Simulation summary

Q: What does DFT-HSE06 give for ordered PbSi0.25Ge0.75 [#25]?
A: The calculated VBM–CBM gap is 0.00 eV.

Task: estimate the r2SCAN50 result for B2 CaTe (1.5 GPa).
Answer: calculated lowest direct bandgap 2.407 eV

Q: What does DFT-r2SCAN give for Be4Cd2Se3Te3 [#156]?
A: The average volume per atom is 23.7 Å³/atom.

Q: What does SevenNet-l3i5 (machine-learned potential) give for Bi2CoZr3Hf3 [#189]?
A: The formation energy per atom is -0.36 eV atom⁻¹.

Q: What does DFT-PBEsol give for BiCsH [#12]?
A: The average volume per atom is 34.5 Å³/atom.

Q: What does PET-MAD-S 1.6 (machine-learned potential) give for Li2MgY3S6 [C2/m] (+1.5% shear strain between [001] and [010])?
A: The energy relative to the unstrained structure is 0.476 meV per atom and the τ is 0.527 GPa.

Q: What does DFT-PBEsol give for cubic Hf3N4 [#220] (+2.4% axial strain in the [111] direction)?
A: The hole conductivity effective mass (directional harmonic mean) is 0.548 m₀, the energy relative to the unstrained structure is 6.240 meV per atom and the axial stress under uniaxial loading (tensile positive) is 7.610 GPa.

Task: estimate the rVV10 result for ZrSnSe2Te2 [#12].
Answer: density of states within about 0.2 eV of the Fermi energy 0.471 states/eV per atom

Q: What does DFT (LDA) give for PbSn3Cu2 [#224] (remark: doubtful)?
A: The density of states within about 0.4 eV of the Fermi energy is 0.541 states/eV per atom.

Task: estimate the DFT-PBEsol result for Cu5NiRu2 [#12] (5 GPa).
Answer: average volume per atom 11.7 Å³/atom

Task: estimate the DFT-r2SCAN result for AuCs3Ge4 [#59] (-1% axial strain in the [010] direction).
Answer: longest Ge–neighbour distance in the first coordination sphere 2.737 Å and mean transverse strain ε_trans 0.207 %

Task: estimate the DFT-PBEsol result for PdAg6 [#148].
Answer: K_0 129 GPa

Q: What does DFT-r2SCAN give for V2Cu6S4TeSe3 [#8] (biaxial ε_∥ = -0.5%, (001) plane)?
A: The hole conductivity effective mass (directional harmonic mean) is 0.576 m₀, the energy relative to the unstrained structure is 0.338 meV per atom and the mean biaxial stress (tension positive) is -0.385 GPa.

Task: estimate the evGW@r2SCAN result for ScKTe2 [#194].
Answer: calculated VBM–CBM gap 2.53 eV

Q: What does PBEsol+DMFT give for perovskite NiLaO3 [#167] (biaxial ε_∥ = -1.5%, (0001) plane)?
A: The calculated VBM–CBM gap is 0.00 eV.
In the lab, unstrained NiLaO3 (R-3c) shows a band gap of 0 eV (a metal, no gap).

Q: What does DFT-HSE06 give for InY3S6 [#36] (-2.25% axial strain in the [100] direction)?
A: The calculated VBM–CBM gap is 2.89 eV.